Calculated properties

When orthorhombic W2IrNi (space group Pmm2) is calculated with HISS, the theoretical band gap is 0.00 eV.
We ran DFT-r2SCAN on Ag2B2TeS2Se (space group C2) (+3.6% biaxial strain in the (001) plane, other dimensions held) and found that its lowest optical phonon at the zone centre (negative if imaginary) is 29.68 cm⁻¹, its mean electronic relative permittivity is 8.222 and its long-wavelength refractive index (mean over directions) is 2.867.
When trigonal Rh2CoAl3 (space group P-3m1) is calculated with DFT-r2SCAN, the resistivity from phonons at 300 K (in the basal plane) is 4.284 μΩ cm, the resistivity from phonons at 300 K (along c) is 4.219 μΩ cm, the electron-phonon coupling constant λ is 0.092 and the electrons' mean free path at 300 K is 60.64 nm.
When orthorhombic BaCu2In (space group Pmma) is calculated with HSE12s, the density of states within about 0.4 eV of the Fermi level is 0.499 states/eV per atom.
We ran DFT-PBEsol on tetragonal Cu2GaAlTe4 (space group I-4) and found that its elastic Debye temperature is 238.5 K.
When tetragonal Cu4ZrS4 (space group I-42m) (under biaxial strain of +0.8% in the (110) plane) is calculated with DFT-r2SCAN, the energy relative to the unstrained cell is 1.036 meV/atom and the mean in-plane stress, positive in tension is 1.117 GPa.
We ran MS-PBEl on chalcopyrite CuGaS2 (under biaxial strain of -0.75% in the (001) plane) and found that its volume is 18.8 Å³/atom. As measured, unstrained CuGaS2 (I-42d) has a volume of 18.72 Å³/atom (diffraction).
We ran HSE06+D3(BJ) on rhombohedral Bi2Te3 (space group R3m) (remark: doubtful: it includes the strain energy of another functional's geometry) and found that its formation energy is -0.22 eV/atom. Measurements on Bi2Te3 (R-3m) find a formation enthalpy of -77.4 kJ/mol (298 K).
We ran DFT-r2SCAN on tetragonal SrTi2Ir3 (space group P4/mmm) and found that its volume is 17.3 Å³/atom.
When CsNa2P (space group Pmmn) is calculated with PET-OMAD-S (machine-learned potential), the bulk modulus is 15 GPa.
When monoclinic InAl3P2Sb2 (space group Cm) (under biaxial strain of -1% in the (001) plane) is calculated with DFT-HSE06, the volume is 25.4 Å³/atom.
We ran DFT-r2SCAN on tetragonal Nb3Ru4Cu (space group I4/mmm) and found that its density of states within about 0.2 eV of the Fermi level is 0.308 states/eV per atom.
When hexagonal AgScO2 (space group P63/mmc) is calculated with LC-ωPBE, the theoretical band gap is 9.07 eV. As measured, AgScO2 (R-3m) has an optical gap of 3.8 eV (powder, diffuse reflectance).
We ran DFT (LDA) on ε-TiO (under biaxial strain of -2.4% in the (10-10) plane) and found that its volume is 9.5 Å³/atom. As measured, unstrained TiO (Fm-3m) has a volume of 9.89 Å³/atom (diffraction).
When trigonal Ta3NbHf2C6 (space group P3m1) is calculated with PET-OMAD-S (machine-learned potential) (remark: without LO-TO splitting), the highest zone-center phonon is 696 cm-1.
We ran DFT-PBEsol on PbCd2Se3 (space group Imm2) and found that its mean electronic relative permittivity is 7.669 and its long-wavelength refractive index (mean over directions) is 2.769.
We ran MACE-MPA-0+D3(BJ) (machine-learned potential) on monoclinic GeCu2O4 (space group C2/c) (+2.4% uniaxial deformation along [100]) and found that its lowest optical phonon at the zone centre (negative if imaginary) is 105.2 cm⁻¹.
When monoclinic BiSb3SeTe5 (space group Pm) is calculated with rVV10 (remark: without LO-TO splitting), the highest zone-center phonon is 156 cm-1.
When rhombohedral Cd4ZnSTe4 (space group R3m) is calculated with DFT-r2SCAN (remark: without LO-TO splitting), the highest zone-center phonon is 270 cm-1.
When tetragonal MnNi2SnN (space group P4/mmm) is calculated with WC (remark: doubtful: it includes the strain energy of another functional's geometry), the energy of mixing from Mn3SnN and Ni3SnN in the Pm-3m structure is -90.24 meV/atom.
We ran MACE-MPA-0 (machine-learned potential) on Hf4PtCo (space group P4/mmm) and found that its formation energy is -0.50 eV/atom.
We ran rVV10 on AlAsGeSe (space group P3m1) and found that its volume is 25.4 Å³/atom.
We ran DFT-r2SCAN on tetragonal Ba2Sr3LaCa6 (space group I4mm) and found that its formation energy is 0.06 eV/atom.
We ran DFT-r2SCAN on trigonal ordered Cd0.375Zn0.625O (space group P3m1) and found that its lowest optical phonon at the zone centre (negative if imaginary) is 23.22 cm⁻¹, its mean lattice thermal conductivity at 300 K is 9.135 W/(m K), its lattice thermal conductivity across the c axis at 300 K is 11.35 W/(m K), its lattice thermal conductivity along the c axis at 300 K is 4.701 W/(m K) and its mean lattice thermal conductivity at 300 K with a single isotope of each element is 9.549 W/(m K).
We ran DFT-HSE06 on Li2BaCaP2 (space group P-3m1) (remark: without LO-TO splitting) and found that its highest zone-center phonon is 412 cm-1.
When PdSiS3 (space group C2/m) is calculated with DFT (LDA) (remark: doubtful: it includes the strain energy of another functional's geometry), the formation energy is -0.65 eV/atom.
We ran DFT-r2SCAN on CrB-type NbB (under biaxial strain of +3% in the (010) plane) (remark: without LO-TO splitting) and found that its highest zone-center phonon is 542 cm-1.
When hexagonal TaAu2 (space group P6/mmm) is calculated with GW (G0W0 from PBE), the theoretical band gap is 0.00 eV.
When monoclinic Bi2Sb2S2TeSe3 (space group Cm) is calculated with rVV10, the electron effective mass is 0.94 m_e.
We ran DFT-r2SCAN on tetragonal LuTi2Ga4 (space group I4/mmm) and found that its density of states within about 0.4 eV of the Fermi level is 0.712 states/eV per atom.
When tetragonal In2SnS (space group I-42d) is calculated with DFT-r2SCAN, the volume is 31.1 Å³/atom.
We ran M06-SX on orthorhombic MgZn4SeTe4 (space group Imm2) (under uniaxial strain of +2.4% in the [001] direction, other dimensions fixed) and found that its theoretical band gap is 2.23 eV.